When CaMgH4 in P21/m is calculated with DFT-PBEsol, the calculated minimum direct band gap is 2.963 eV. When InGa5N6 in Cm, No. 8 (+3% uniaxial strain along [100], other dimensions held) is calculated with PBE+D3(BJ), the calculated minimum direct band gap is 1.095 eV. When MgZnO2 (alloy, P63mc) is measured, the band gap is 4.5 eV (film). When MgZnO2 in P3m1, No. 156 is calculated with HSEsol, the calculated minimum direct band gap is 3.406 eV. We ran HSE06@PBE on cubic caesium tin bromide and found that its calculated minimum direct band gap is 0.785 eV. Measurements on ScN (rock-salt, Fm-3m) find a smallest direct gap of 2.1 eV. We ran DFT-HSE06 on layered hexagonal scandium(III) nitride and found that its calculated minimum direct band gap is 2.318 eV. We ran PBEsol+U on TaVO5 in Pmm2, No. 25 (on the lattice of TaNbO5) and found that its calculated minimum direct band gap is 1.191 eV. In the lab, BN (hexagonal (h-BN), P63/mmc) shows a smallest direct gap of 6.4 eV (film, 300 K, photocurrent spectroscopy). When boron nitride in Fm-3m, No. 225 is calculated with PBE0@PBE, the calculated minimum direct band gap is 7.931 eV. Experimentally, CdS (hexagonal, P63mc) has a band gap of 2.42 eV. We ran PBE+D3(BJ) on cadmium monosulfide in P63/mmc, No. 194 and found that its calculated minimum direct band gap is 0.706 eV. We ran HSE03 on NKN in R3m, No. 160 (+3.6% shear strain between [0001] and [1-100]) and found that its calculated minimum direct band gap is 3.309 eV. When TiSi3O8 in Cmmm, No. 65 is calculated with B3LYP, the calculated minimum direct band gap is 3.856 eV. Experiment gives unstrained Sr2SnO4 (Cmce) an optical gap of 4.6 eV (roughly, at an unstated temperature, by optical absorption). When Ruddlesden-Popper Sr2SnO4 in I4/mmm (+1.6% biaxial strain in the (110) plane, other dimensions held) is calculated with HSE06@PBE, the calculated minimum direct band gap is 4.538 eV. We ran HSE06@PBE on CdB2ZrO6 in R-3, No. 148 and found that its calculated minimum direct band gap is 6.076 eV.